{"compound": "dioptase (CuSiO3·H2O)", "method": "MS2", "bulk modulus B0 [GPa]": 97}
{"compound": "orthorhombic EuF3", "method": "RPBE", "remark": "it relaxed far from the starting structure", "calculated electronic band gap [eV]": 0.00}
{"compound": "hydrophilite (CaCl2)", "method": "PBE0", "calculated lowest direct bandgap [eV]": 7.62, "measured": "band gap 10.5 eV (single crystal, XPS and quantum yield)"}
{"compound": "YB6", "space_group": "No. 221", "method": "HSEsol", "bulk modulus B0 [GPa]": 185, "measured": "bulk modulus 165.9 GPa (cubic CaB6-type, 300 K, synchrotron X-ray diffraction in diamond anvil cell)"}
{"compound": "A15 Nb3Pb", "space_group": "No. 223", "method": "vdW-DF2", "formation energy from the elements [eV per atom]": 0.27, "measured": "formation enthalpy -41.6 kJ/mol, or -0.1078 eV/atom (high-temperature direct synthesis calorimetry)"}
{"compound": "Th3Si2", "space_group": "No. 127", "method": "r²SCAN+D4", "formation energy from the elements [eV per atom]": -0.69, "measured": "formation enthalpy -284.9 kJ/mol, or -0.5906 eV/atom (tetragonal, 298 K)"}
{"compound": "AlB2-type LuB2", "space_group": "P6/mmm", "method": "PBE", "lattice constant a [Å]": 3.234, "length of lattice vector c [Å]": 3.698, "measured": "a = 3.246, c = 3.704 Å (hexagonal)"}
{"compound": "Ti4Ni2O", "space_group": "No. 227", "method": "r²SCAN+D4", "bulk modulus B0 [GPa]": 175}
{"compound": "γ-CuI", "space_group": "No. 216", "method": "MACE-MPA-0 (a learned potential that was trained on PBE), at its own relaxed structure and not DFT's", "average volume per atom [A^3/atom]": 28.2, "measured": "volume 29.08 Å³/atom (diffraction)"}
{"compound": "cubic perovskite EuTiO3", "method": "PBE0", "spin magnetic moment of Eu [μ_B]": 6.82}
{"compound": "rock-salt CrN", "method": "PBE+D3", "spin magnetic moment of Cr [μ_B]": 1.99, "measured": "ordered moment 2.4 μB (for Cr, in the orthorhombic phase below the Néel point, by neutron diffraction)"}
{"compound": "pyrochlore Nd2Zr2O7", "method": "PBE", "remark": "4f levels left out", "calculated electronic band gap [eV]": 3.56}